Simulation summary

According to r²SCAN with HSE06's shift, amorphous Sb24Se28Te28S20 has a calculated Tauc gap of 1.115 eV and a refractive index at 1550 nm of 3.295. According to HSE06 + spin-orbit coupling, holes in Cd4ZnSe5 (R3m) has a highest power factor over relaxation time (900 K) of 36 ×10¹⁰ W/(m K² s). According to DFT-r2SCAN, Fe3Pt2 (Fdd2) has a field gradient Vzz (Pt) of -6.94 ×10²¹ V/m² and a field gradient's asymmetry (Pt) of 0.39. According to r²SCAN with HSE06 band edges, an Al substitutional on Si in Ag4SiO4 (P42/n) (in equilibrium with the phases into which the crystal would decompose) has a formation energy with Fermi level in mid gap of 0.98 eV. According to r²SCAN+rVV10 shifted to the HSE06 gap, AuS2Cl2 (P-1) has a direct absorption at 589 nm of 33 per μm. At the r²SCAN + spin-orbit coupling level, Fe4Ni15Ir (P4/mmm) shows a magnetic anisotropy constant of -3.13 MJ/m³ and a magnetic anisotropy energy of -0.23 meV per magnetic atom. According to r²SCAN with HSE06 band edges, Ru on Al's site in α-Al2O3 (R-3c) (in the growth that favours it most) (remark: further charges may be stable) has a formation energy with Fermi level at valence band top (charge +1) of -1.52 eV and a formation energy with Fermi level at valence band top (charge 0) of 1.55 eV. According to DFT-r2SCAN, C15 Laves phase GdRu2 (Fd-3m) has an elastic constant (C44) of 27.7 GPa. According to r²SCAN + spin-orbit coupling, CrFe4Rh5 (P4/mmm) has a magnetic anisotropy constant of 0.097 MJ/m³, a magnetic anisotropy energy of 0.016 meV per magnetic atom, a magnetic anisotropy field of 0.13 T, a magnetic hardness parameter of 0.19 and a bound on the energy product of 180 kJ/m³. According to DFT-r2SCAN, Mg3AgIn12 (P4/mmm) has a bulk over shear modulus of 8.38, a transverse sound speed of 0.91 km/s, a mean sound speed of 1.03 km/s and a Debye temperature of 107 K. According to DFT-r2SCAN, a neutral Al-site vacancy in Fe2AlB2 MAB phase (Al-rich) (remark: ends as Fe on Al's site, 4.8 Å from a vacancy of Fe) has a change of net moment of 1.2 μB. According to DFT-r2SCAN, LaAuGa3 (I-4m2) has a field gradient Vzz (Au) of -18.2 ×10²¹ V/m² and a field gradient's asymmetry (Au) of 0.00. According to DFT-r2SCAN, SrAu4Ge3 (P4/mmm) has a quadrupole coupling size (Au) of 128 MHz and a highest NQR line (Au) of 65.6 MHz. According to r²SCAN shifted to the HSE06 gap, Ag2TiF7 (C2/c) has a direct absorption at 589 nm of 6.6 per μm and an efficiency of an ideal solar cell 0.5 μm thick by direct absorption of 20.2 %. According to DFT-r2SCAN, Cu8O7 (I-4m2) has a rms displacement at 298 K (Cu, c) of 0.089 Å, a rms displacement at 298 K (Cu, perpendicular to c) of 0.103 Å, a rms displacement at 298 K (O, c) of 0.086 Å and a rms displacement at 298 K (O, perpendicular to c) of 0.109 Å. At the r²SCAN+U level, FeV4O12 (P1) shows a magnetic moment of 0.35 μB per atom. At the r²SCAN + spin-orbit coupling level, ZrMnSb2 (P-3m1) shows an orbital moments (spins along c, Zr) of -0.019 μB, an orbital moments (spins along c, Mn) of 0.023 μB, an orbital moments (spins along c, Sb) of 0.007 μB, an orbital moments (spins along a, Zr) of -0.012 μB, an orbital moments (spins along a, Mn) of 0.036 μB and an orbital moments (spins along a, Sb) of 0.009 μB. According to DFT-r2SCAN, Y2ScC2 (C2/m) has a nearest neighbours (Sc–C) of 2.22 Å and a nearest neighbours (Y–C) of 2.38 Å. According to revTPSS, Cu2Sb (P4/nmm) has a volume of 15.7 Å³ per atom. Experimentally, it has a volume of 16.28 Å³/atom (diffraction). According to DD-RSH-CAM, a vanadium substitutional on Mg in L-Mg2NF has a transition level below conduction band (0/-1) of 0.31 eV. According to DFT-r2SCAN, La2IrPt3As4 (P-4m2) has a field gradient Vzz (Ir) of -19.3 ×10²¹ V/m² and a field gradient's asymmetry (Ir) of 0.00. According to HSE06 + spin-orbit coupling, electrons in the conduction band of Ba3Ga2Sb4 (C2/m) has a Seebeck coefficient at 600 K (doping 1e+19 per cm³) of -4 μV/K. At the r²SCAN+rVV10 level, AuSiF6 (P-1) (at 300 K) shows a median lifetime (heat carriers along the best direction) of 5.9 ps. According to r²SCAN + spin-orbit coupling, MnFeB (P-1) has a magnetic anisotropy constant of 0.28 MJ/m³ and a magnetic anisotropy energy of 0.025 meV per magnetic atom. According to HSE06 + spin-orbit coupling, Sr2Zn2O2TeS (P3m1) has a undoped Seebeck coefficient with scattering by density of states (600 K) of -498 μV/K. According to DFT-r2SCAN, Ca3AuN (Pnma) has a field gradient Vzz (Au) of 3.11 ×10²¹ V/m², a field gradient's asymmetry (Au) of 0.86, a quadrupole coupling size (Au) of 41.1 MHz and a highest NQR line (Au) of 23.0 MHz. According to r²SCAN+U, La2ZnNiO6 (C2/m) has a hole polaron mass of 1.9 m_e. At the r²SCAN+U level, Fe2TiO4 (Imma) shows a spin moment of Fe of 3.41 μB. Measurements on Fe2TiO4 (phase not stated) find an ordered moment of 4.2 μB (for Fe, 4.2 K). According to r²SCAN + spin-orbit coupling, Fe2Ni9Sb (P4/mmm) has an orbital moments (spins along c, Fe) of 0.051 μB and an orbital moments (spins along a, Fe) of 0.052 μB. According to DFT-HSE06, I-42d MgSiAs2(001) on P-4m2 AlInP2(001) [zincblende (100)], fit 3 (remark: not checked against measurements) has a conduction offset (film less substrate) of -0.06 eV. At the DFT-HSE06 level, GdYCr2O8 (I-4m2) shows a calculated least direct gap of 2.22 eV. According to r²SCAN + spin-orbit coupling, Ba4P2O (Cmce) (remark: The undoped crystal's own electrons and holes change the coefficient by 10 μV/K or more up to 10¹⁸ per cm³ at 900 K, and the second set's often at heavier doping and lower temperature too. Those values hang on the gap, and on giving electrons and holes the same relaxation time. r2SCAN usually makes a gap too narrow. HSE06 gives these bands a gap of 1.58 eV) has a undoped carriers of each sign (600 K) of 6.7e+14 per cm³.